Calculated properties

rhombohedral Pt3O8 (R-3) by LDA -> cell volume per atom 10 Å³ per atom
BaAgIn2 (R3m) by HSE06 -> calculated band gap 0.0 eV
AlB2P3 (P3m1), at 7.5 GPa by HSE03 -> mean density of states in a window of roughly ±0.4 eV centred on EF 0.102 states/eV per atom
rhombohedral SnGe7 (R3) by GFN1-xTB (tight binding) -> cell volume per atom 23 Å³ per atom
trigonal SnSiGe2 (P3m1) by GFN1-xTB (tight binding) -> cell volume per atom 26 Å³ per atom
tetragonal CuPd2Y3 (P4/mmm) by r2SCAN -> crystal density 7.083 g/cm3, average nearest-neighbor distance ⟨dNN⟩ 3.013 Å, unit-cell parameter a 3.499 Å, c lattice constant 10.40 Å, mean Cu-site bond distance (CN = 14) 3.217 Å
hexagonal Zn3Au (P6_3/mmc) by HSE06 -> calculated band gap 0.0 eV [measured: Zn3Au (primitive cubic, Pm-3n): band gap = 0 eV (a metal, no gap)]
AgY2AsTe2 (I-4m2) by r2SCAN -> minimum optical phonon frequency ω_min at the Γ point (imaginary modes negative) 22.77 cm-1
scheelite-type ScVO4 (I41/a) by LDA -> cell volume per atom 10 Å³ per atom [measured: ScVO4 (I41/amd): volume = 11.72 Å³/atom (diffraction)]
AlGaSe2 (Cm) by LDA -> conduction-band effective mass 0.27 mₑ
half-Heusler FeVSb by PET-OMat-S (machine-learned potential) -> enthalpy of formation -0.2 eV/atom
Fr2PdPtO4 (Amm2) by BEEF-vdW -> calculated band gap 0.0 eV
rhombohedral RuGe (R-3m) by AM05 -> cell volume per atom 16 Å³ per atom
MoP (P-6m2), -3% biaxial strain in the (11-20) plane by mTASK -> calculated band gap 0.0 eV [measured: unstrained MoP (P-6m2): band gap = 0 eV (a metal, no gap)]
hexagonal InSn3Au2 (P-6m2) by vdW-DF-cx -> mean density of states in a window of roughly ±0.2 eV centred on EF 0.505 states/eV per atom
Ca2LaNbO6 (R3) by WC -> hole effective mass mh* harmonically averaged over directions 3.125 mₑ
Ge5Si (I-4m2) by B3PW91 (remark: doubtful: the k-mesh, or the interpolation on it, may be too coarse) -> calculated band gap 1.3 eV
tetragonal NiCoLaP2 (I-4m2), -1% (001) biaxial strain by r2SCAN -> cell volume per atom 16 Å³ per atom
RuCuSn (P4/nmm) by HSE06 -> enthalpy of formation 0.1 eV/atom
orthorhombic CdZn2Se2Te (Cmc2_1) by r2SCAN -> cell volume per atom 26 Å³ per atom
TaIrGe (F-43m) by AM05 -> conduction-band effective mass 0.27 mₑ
BaPbSn2F8 (Imm2) by SevenNet-0 (machine-learned potential) -> speed of sound (shear waves, polycrystal) 1.699 km/s, Debye characteristic temperature from elastic data 211.9 K
BaLaIr2Ge6 (Amm2), on the lattice of BaSrIr2Ge6 by r2SCAN (remark: without LO-TO splitting) -> ω_max(Γ) 248 cm-1
tetragonal LaRbF4 (P4/mmm) by HSE06 -> calculated minimum vertical band gap 8.976 eV
tetragonal CuCsC2 (P4_2/mmc), under uniaxial strain of +1.5% in the [110] direction, other dimensions fixed by r2SCAN -> elastic strain energy 1.501 meV/atom, σ (uniaxial, tension positive) 1.133 GPa
cubic ZnPd3 (Pm-3m), +1.5% (001) biaxial strain by HSE12 -> cell volume per atom 15 Å³ per atom
tetragonal Zn3MgNi6W2 (I4mm) by r2SCAN -> calculated band gap 0.0 eV
C54 TiSi2 (Fddd), -1.2% biaxial strain in the (001) plane by HSE06 -> calculated band gap 0.0 eV [measured: unstrained TiSi2 (Fddd): band gap = 0 eV (a metal, no gap)]
SnC (P42/mnm), +0.5% uniaxial strain along [001] by PBEsol -> elastic strain energy 0.313 meV/atom, σ (uniaxial, tension positive) 1.198 GPa
VAgGa2 (P4/mmm) by r2SCAN -> bulk resistivity × MFP, c direction 17.50 10⁻¹⁶ Ω m²
trigonal Nb3Ta2CN4 (P3m1), in the unit cell of Ta2W3CN4 by r2SCAN -> average nearest-neighbor distance ⟨dNN⟩ 2.188 Å, mean Nb-site bond distance (CN = 6) 2.211 Å
monoclinic SnSi4Ge2C (Cm), (001) plane strained biaxially by -4.5%, remaining dimensions unchanged by HISS -> elastic strain energy 59.49 meV/atom, mean in-plane stress σ∥ (positive = tensile) -11.98 GPa